Computed values

compound; symmetry; expt.; functional; enthalpy of formation [eV atom⁻¹]
Sc₂SI₂; R3̄m; -; r2SCAN+rVV10; -1.70
PbCaO₃; Pnma; -; r2SCANh; -1.93
Ba₂OTe; P4/nmm; -; r²SCAN; -2.49
ZnIr₂La₂; C2/c; -; r²SCAN; -0.73
alpha-BiB₃O₆; C2; -; rev-vdW-DF2; -2.25
CuK₂P; Cmcm; -; r2SCAN+rVV10; -0.43
LaCs₂S₂; R3̄m; -; r2SCAN+rVV10; -1.72
alpha-KNH₂; -; formation enthalpy -129 kJ/mol, or -0.334 eV/atom (298 K); GGA-PBE; -0.34
orthorhombic PbCsBr₃; Pnma; -; GGA-PBE; -1.33
RuSrP; P2₁3; -; r2SCAN+rVV10; -0.76
AlMgRbF₆; Imma; -; r²SCAN; -3.73
Pb₄Pt; P4/nbm; -; GGA-PBE; -0.12
TiCeGe; I4/mmm; -; r²SCAN; -0.72
CsNaCu6S4; Cmcm; -; r²SCAN; -0.54
ZrMn₂Se₄; Cmmm; -; r2SCAN+rVV10; -1.17
Hf₃Pb₂Rb₄O₇; P1̄; -; r²SCAN; -2.51
MoSrRa₂O₆; Fm3̄m; -; r²SCAN; -2.81
CrCo₂LiO₄; P2/c; -; r2SCAN+U; -1.78
Au₃Y; Pm3̄m; -; GGA-PBE; -0.56
Fe₃Na₂O₈; C2/m; -; r²SCAN; -1.46
Na₂CN₂; C2/m; -; GGA-PBE; -0.45
CrCoLi₂O₄; Imma; -; r2SCANh; -2.13
CrRbF₃; Cmcm; -; r2SCAN+U; -2.75
Ni₅Ra₅F₂₉; P1; -; r2SCAN+U; -2.69